DFT results

HfSi2C3 (No. 156) was studied in rVV10, where its E_form equals 0.4 eV/atom.
Within PBE, AuAg2AsO4 (I-42m) is found to have a calculated density of 7.520 g/cm³, a mean NN distance of 2.001 Å, a lattice parameter a of 6.222 Å, a cell parameter along the c axis of 6.293 Å and an average of the 8 shortest interatomic distances from the Au site of 2.836 Å.
PbSi6C4Ge3 (No. 160) was studied in PBE, where its lattice parameter a equals 3.208 Å, its cell parameter along the c axis equals 71.43 Å, its calculated density equals 5.022 g/cm³ and its mean NN distance equals 2.100 Å.
When AgAlO2 (P63/mmc) at ambient pressure is measured, the volume is 11.09 Å³/atom (diffraction). Within PBE+D3(BJ), AgAlO2 (silver aluminium oxide) (No. 107) (at p = 8 GPa) is found to have a V/N of 13 Å3/atom.
Within r2SCAN, CaHfFe4 (No. 187) (ferromagnetic configuration) is found to have a net spin moment of 1.3 μB per atom.
Within PBEsol, WRuO4 (P-421m) (+1% biaxial strain in the (001) plane) is found to have a V/N of 11 Å3/atom.
Mg3MnO4 (No. 12) (+1.5% strain applied along the [001] axis) was studied in PBEsol, where its net spin moment equals 0.0 μB per atom.
Within PBE, Al2AsSb (No. 156) is found to have an effective mass of electrons of 0.10 m0.